## TaNbCN (P3m1), O_N center, with 11.1% oxygen
LAK results
density of states N(E) averaged over approximately EF ± 0.4 eV: 0.469 states/eV per atom

## Fe3Co2Ni7 (Pmm2)
DFT-PBEsol results
density of states N(E) averaged over approximately EF ± 0.4 eV: 0.837 states/eV per atom
DOS spin polarization near EF: -50.78 %
largest local spin magnetic moment μ_spin: 2.821 Bohr magnetons

## hexagonal FeTe, v_Fe^{0} center, supercell of 32 atoms
DFT-PBE results
density of states N(E) averaged over approximately EF ± 0.4 eV: 0.971 states/eV per atom
DOS spin polarization near EF: -33.03 %
cell spin magnetic moment: 27.96 Bohr magnetons
largest local spin magnetic moment μ_spin: 2.219 Bohr magnetons

## CuOsO3 (R-3c)
PBE+U results
density of states N(E) averaged over approximately EF ± 0.4 eV: 0.660 states/eV per atom

## Pt4Al3Ge (R3)
DFT-r2SCAN results
density of states N(E) averaged over approximately EF ± 0.4 eV: 0.225 states/eV per atom

## orthorhombic PtSi, Pt_i^{0} center, supercell of 32 atoms
optB88-vdW results
density of states N(E) averaged over approximately EF ± 0.4 eV: 0.241 states/eV per atom

## W6Re (C2/m), vanadium on the tungsten site (next to 2 Re and 6 W), with 4.17% vanadium
DFT-r2SCAN results
density of states N(E) averaged over approximately EF ± 0.4 eV: 0.554 states/eV per atom

## HfZrTi2N4 (Pmm2)
DFT-PBE results
density of states N(E) averaged over approximately EF ± 0.4 eV: 0.284 states/eV per atom

## In3GaAs2Sb2 (Pm), neutral In interstitial, 32-atom cell
DFT-r2SCAN results
density of states N(E) averaged over approximately EF ± 0.4 eV: 0.376 states/eV per atom

## Fe3Co (Pmma)
DFT-PBE results
density of states N(E) averaged over approximately EF ± 0.4 eV: 0.625 states/eV per atom
DOS spin polarization near EF: -4.10 %
largest local spin magnetic moment μ_spin: 2.698 Bohr magnetons

## fcc Co
LAK results
density of states N(E) averaged over approximately EF ± 0.4 eV: 0.618 states/eV per atom
DOS spin polarization near EF: -61.54 %
largest local spin magnetic moment μ_spin: 1.924 Bohr magnetons
measured: Co (cubic close-packed (fcc), nanocrystalline, Fm-3m): ordered moment 1.8 μB (film, 21.6 nm, for Co, 300 K, SQUID magnetometry)

## Nb2CS2 (R-3m), P substituting for S, 1 in 14
rev-vdW-DF2 results
density of states N(E) averaged over approximately EF ± 0.4 eV: 0.295 states/eV per atom

## ZrTaCN (R3m)
vdW-DF2 results
density of states N(E) averaged over approximately EF ± 0.4 eV: 0.308 states/eV per atom

## IrCo2Ni3Al6 (I4/mmm), Al_Ni^{0} center (14-fold site), supercell of 24 atoms
RPBE results
density of states N(E) averaged over approximately EF ± 0.4 eV: 0.493 states/eV per atom
DOS spin polarization near EF: -10.74 %

## WMoN2 (P3m1), S_N center (site 1 of 8), with 12.5% sulfur
DFT-r2SCAN results
density of states N(E) averaged over approximately EF ± 0.4 eV: 0.448 states/eV per atom

## Zintl phase NaTl, In_Tl center, with 25% indium
DFT-PBEsol results
density of states N(E) averaged over approximately EF ± 0.4 eV: 0.317 states/eV per atom